Simulation summary

| Crystal | Symmetry | Case | Method | Remark | Result | measured |
|---|---|---|---|---|---|---|
| Co4InAlO7 | P63/mmc | - | r2SCAN meta-GGA | - | net spin moment 0.00 μB per atom | - |
| titanium digermanide | Immm | - | r2SCAN meta-GGA | - | DOS within ~0.2 eV of E$_{F}$ 0.518 states/eV per atom; mean carrier speed at the Fermi energy 6.068 10⁵ m/s; total energy with respect to the Fddd structure 169.0 meV/atom | - |
| trigonal Se | P3221 | +1.6% uniaxial strain along [11-20], other dimensions held | PBE+D4 | - | E(ε) − E(0) 0.594 meV/atom; stress along the uniaxial loading direction (positive for tension) 0.543 GPa | - |
| VSnS4 | - | sheet | DFT-LDA | - | net spin moment 0.02 μB per atom | - |
| arsenic | Cmce | - | DFT-LDA | - | volume 21.0 Å³ per atom | volume 22.13 Å³/atom (diffraction) |
| In3AlN4 | P3m1 | - | GFN1-xTB (tight binding) | - | shear modulus (VRH average) 30.09 GPa; VRH Young's modulus 80.26 GPa; C11 123.6 GPa; C12 59.34 GPa; C13 55.32 GPa; C33 137.1 GPa | - |
| Sc$_{2}$Ge$_{3}$Se$_{6}$ | R3m | - | rev-vdW-DF2 | - | enthalpy of formation -0.89 eV/atom | - |
| Mg2HfPbO6 | Amm2 | - | DFT (PBEsol) | doubtful: it includes the strain energy of another functional's geometry | enthalpy of formation -2.06 eV/atom | - |
| Al$_{2}$PAs | Pmn2$_{1}$ | - | GFN1-xTB (tight binding) | - | volume 21.5 Å³ per atom | - |
| Hg$_{4}$SeTe$_{3}$ | R3m | -0.5% uniaxial strain along [0001] | AM05 | - | volume 33.5 Å³ per atom | - |
| α-iron(III) oxide | - | +4.5% biaxial strain in the (0001) plane, other dimensions held | DFT (PBE) | - | E(ε) − E(0) 43.87 meV/atom; average in-plane stress (tensile positive) 14.39 GPa | - |
| GeSSe | - | sheet | HSE06@PBE | - | computed E$_{g}$^dir 1.345 eV | - |